First-principles data

Al₂Ga₂In₃P₇ (R3m, No. 160) / PET-OMAD-S+D3(BJ) (machine-learned potential) / volume 21.8 Å³ per atom
Lu₂SbTe (R3m, No. 160) / DFT-PBEsol / lowest optical phonon at the zone centre (negative if imaginary) 91.62 cm⁻¹ / resistivity from phonons at 300 K (in the basal plane) 40.23 μΩ cm / resistivity from phonons at 300 K (along c) 118.2 μΩ cm / electron-phonon coupling constant λ 0.389 / electrons' mean free path at 300 K 4.526 nm
Ag₂AuIn (P4mm, No. 99) / DFT-HSE06 / density of states within about 0.2 eV of the Fermi level 0.281 states/eV per atom
MgZnO2 (P-6m2) / DFT-HSE06 / theoretical band gap 2.95 eV [observed: Mg0.5Zn0.5O (alloy): band gap = 4.5 eV (film)]
Hf3ZnAl2 (P4/mmm) / optPBE-vdW / energy of formation -0.29 eV per atom
BMgNi₃ (Pm3̄m, No. 221) / DFT-r2SCAN / lattice constant a 3.826 Å / density 6.264 g/cm³ / mean distance to the nearest neighbour 2.071 Å
Cd₃S₃TeZn (Pm, No. 6), +1% biaxial strain in the (010) plane, other dimensions held / DFT-r2SCAN / energy relative to the unstrained cell 2.088 meV/atom / mean in-plane stress, positive in tension 1.249 GPa
Ag₂AsGaO₄ (P3̄m1, No. 164), on the lattice of Ag2InGaO4 / DFT-r2SCAN / lowest optical phonon at the zone centre (negative if imaginary) -200.2 cm⁻¹
HfNbMo2N4 (P3m1) / DFT-PBEsol / lowest optical phonon at the zone centre (negative if imaginary) 78.42 cm⁻¹
CGe₃Pb₂ (Imm2, No. 44), on the lattice of Sn2Ge3C / DFT-HSE06 (remark: doubtful) / density of states within about 0.2 eV of the Fermi level 0.076 states/eV per atom
SiTi₂Zn (P4/mmm, No. 123) / SevenNet-0 (machine-learned potential) / elastic constant C44 68.71 GPa / Poisson's ratio (Hill average) 0.310 / longitudinal speed of sound in a polycrystal 6.119 km/s / transverse speed of sound in a polycrystal 3.208 km/s / elastic Debye temperature 436.4 K
Ca₂CoNiP₄Pd₂ (C222, No. 21) / DFT-HSE06 / density of states within about 0.4 eV of the Fermi level 0.267 states/eV per atom / spin polarisation near the Fermi level 3.64 % / highest zone-centre vibration of the computed cell 417.7 cm⁻¹ / largest spin moment on one atom 2.018 μB / energy of mixing from CaPdNiP2 and CaPdCoP2 in the I-4m2 structure 2.901 meV/atom
ilmenite-type NaNbO₃ (R3̄, No. 148), +1% biaxial strain in the (0001) plane / HSE06+BSE / binding energy of the lowest direct exciton 1.265 eV / energy of the lowest bright exciton 4.473 eV / refractive index at 589 nm with excitons 2.121
NbO₄P (I4₁/a, No. 88) / DFT (LDA) (remark: doubtful: it includes the strain energy of another functional's geometry) / energy of formation -2.32 eV per atom
CaMg₆Sb₆Sr₂ (P3̄1m, No. 162) / vdW-DF2 / energy of formation -0.80 eV per atom
AuGaS2 (R-3m) / DFT-r2SCAN / volume 20.1 Å³ per atom
Au₂NiSi (I4/mmm, No. 139) / vdW-DF3-opt2 / volume 14.9 Å³ per atom
antiperovskite InLa₃N / r2SCAN+SOC / theoretical band gap 0.00 eV
AsCdCu (P6₃mc, No. 186) / DFT-r2SCAN / density 6.681 g/cm³ / mean distance to the nearest neighbour 2.498 Å / lattice constant a 4.226 Å / lattice constant c 8.063 Å / mean distance from the Cd site to its 7 nearest neighbours 2.767 Å
BLiO₃Zn (P1̄, No. 2) / HSE06+BSE / binding energy of the lowest direct exciton 0.730 eV / refractive index at 589 nm with excitons 1.799
Mg₂Ti₃ (R3̄m, No. 166), -2.4% biaxial strain in the (0001) plane / DFT-r2SCAN / strain normal to the (0001) plane 1.971 %
MgCd4S5 (R3m) / PET-MAD-S 1.6 (machine-learned potential) (remark: without LO-TO splitting) / top optical phonon 376 cm⁻¹
AsLiSr (P6₃/mmc, No. 194) / SOGGA11 / volume 24.3 Å³ per atom [observed: AsLiSr (Pnma): volume = 23.13 Å³/atom (295 K, diffraction)]
Cu2SiS3 (Cmc21), -2% biaxial strain in the (001) plane / DFT-r2SCAN / energy relative to the unstrained cell 8.061 meV/atom / mean in-plane stress, positive in tension -3.776 GPa